WSe₂ in P6₃mc, No. 186 by GFN1-xTB (tight binding) (remark: doubtful: it relaxed to a cell whose proportions differ from the given one's by over 8%) -> energy relative to the trigonal prismatic (2H) structure 2.32 meV/atom
InAu₂Al in P4/mmm, No. 123 by PBEsol -> formation energy -0.13 eV/atom
In2ZrF6 in P-3m1, -1.2% biaxial strain in the (0001) plane by optB88-vdW -> energy relative to the unstrained cell 0.811 meV/atom, mean in-plane stress, positive in tension -0.670 GPa
TiSi₄C₅ in I4̄, No. 82 by PBEsol -> volume 10.9 Å³/atom
AlBNAs in R3m, No. 160, -3% biaxial strain in the (11-20) plane by PBEsol -> volume 11.8 Å³/atom
SrSn₂ in I4₁/amd, No. 141 by HSE06 -> calculated band gap 0.00 eV
Hf2CN in Pmma by r2SCAN -> formation energy -1.39 eV/atom
MgCd2ZnSe4 in R3m by HSE06 -> volume 26.9 Å³/atom
herzenbergite (SnS) by HSE06 -> calculated smallest direct gap 1.748 eV; vs expt.: smallest direct gap 1.33 eV (orthorhombic layered, single crystal, 300 K, spectroscopic ellipsometry)
RhPd₅ in P4/mmm, No. 123, -1% biaxial strain in the (100) plane by r2SCAN+D3(BJ)-ATM -> volume 14.5 Å³/atom
Rb₄AuBr₃ in Cmmm, No. 65, on the lattice of Cs4AuBr3 by r2SCAN -> lowest optical phonon at the zone centre (negative if imaginary) 28.70 cm⁻¹
CaAuO2 in C2/m by PBEsol -> hole mass (harmonic mean over directions) 0.598 m_e, shear modulus (Hill average) 39.41 GPa, Young's modulus (Hill average) 104.9 GPa, Poisson's ratio (Hill average) 0.331, longitudinal speed of sound in a polycrystal 4.391 km/s, transverse speed of sound in a polycrystal 2.207 km/s
Föppl-structure LiO, +0.8% biaxial strain in the (10-10) plane by PBEsol -> lowest optical phonon at the zone centre (negative if imaginary) 122.4 cm⁻¹, mean lattice thermal conductivity at 300 K 5.220 W/(m K), lattice thermal conductivity across the c axis at 300 K 5.572 W/(m K), lattice thermal conductivity along the c axis at 300 K 4.515 W/(m K), mean lattice thermal conductivity at 300 K with a single isotope of each element 5.263 W/(m K)
PdPt7In4 in P-1 by HSEsol -> volume 16.2 Å³/atom
PtSi₂ in Pnnm, No. 58 by TPSS -> density of states within about 0.4 eV of the Fermi level 0.321 states/eV per atom
Nb8Ag in I4/mmm, +0.5% biaxial strain in the (001) plane by r2SCAN -> volume 18.1 Å³/atom
chalcopyrite CdGeP₂, -3% biaxial strain in the (110) plane by LDA -> calculated smallest direct gap 0.810 eV; vs expt.: unstrained CdGeP2 (I-42d): band gap 1.8 eV
K₂BaSrI₆ in R3, No. 146, -1.5% biaxial strain in the (0001) plane by r2SCAN -> lattice constant a 8.619 Å, lattice constant c 23.38 Å, density 3.526 g/cm³, mean distance to the nearest neighbour 3.343 Å, shortest distance from Ba to its first shell of neighbours 3.416 Å, longest distance from Ba to its first shell of neighbours 3.476 Å
monoclinic HfO₂, +1% uniaxial strain along [001] by r2SCAN -> longest distance from O to its first shell of neighbours 2.252 Å, mean transverse strain -0.228 %
CaCuGe in P6̄m2, No. 187 by r2SCAN -> Drude plasma energy (mean over directions) 5.121 eV, Drude plasma energy (in the basal plane) 4.017 eV, Drude plasma energy (along c) 6.812 eV, resistivity times mean free path, ρλ (mean over directions) 16.18 10⁻¹⁶ Ω m², resistivity times mean free path, ρλ (in the basal plane) 23.48 10⁻¹⁶ Ω m², resistivity times mean free path, ρλ (along c) 9.969 10⁻¹⁶ Ω m²
LiBaN in P42/mmc by PBEsol -> formation energy -0.46 eV/atom
Zn₂SnTe₄ in I4̄, No. 82 by LDA -> calculated band gap 0.18 eV
Ba₂LaRuO₆ in R3̄, No. 148, +2% uniaxial strain along [0001] by r2SCAN (remark: not the ground state) -> largest spin moment on one atom 1.822 μB, energy relative to the unstrained cell 1.858 meV/atom, uniaxial stress, positive in tension 1.803 GPa; vs expt.: unstrained Ba2LaRuO6 (P-1): ordered moment 1.96 μB (powder, for Ru, neutron diffraction)
NaO in P6₃/mmc, No. 194 by PBEsol -> static dielectric constant 7.1